Compound, Space group, Case, Functional, Result, experiment
CsCu4Se3, P4/mmm, (101) surface plane, r2SCAN meta-GGA, workfunction 3.71 eV, -
MnRu6Al5, Cmmm, -, r2SCAN meta-GGA, cell volume per atom 13.2 Å³/atom, -
TiSn2, Fddd, -, r2SCAN meta-GGA, modulus of rigidity 38 GPa; Young's modulus (Y) 96 GPa, -
TmCo6Si4, P-6m2, (20-21) surface plane, RPBE, RPBE ΔE_ads(*Cl) -1.933 eV, -
LuAl3C3, P63/mmc, -, HSE06 hybrid DFT, E_f -0.41 eV atom⁻¹, -
KBiS2, R-3m, -, HSE06 hybrid DFT, calculated E_g^dir 2.46 eV, "KBiS2 (alloy, Fm-3m): band gap 1.23 eV (diffuse reflectance)"
Ti3MoC3, Cmcm, -, DFT (PBEsol), net magnetic moment μ 0.00 μ_B/atom, -
zinc oxide, -, -, B3LYP, E_f -1.67 eV atom⁻¹, "formation enthalpy -83.17 kcal/mol, or -1.803 eV/atom (powder, 298 K, inactive, BET 0.5 m2/g)"